First-principles data

formula & space group & functional & volume per atom [Å^3/atom] & experimental value \\
\hline
beta-Li3N & P63/mmc & r2SCAN meta-GGA & 8.5 & Li3N (P6/mmm): volume 11.36 Å³/atom (diffraction) \\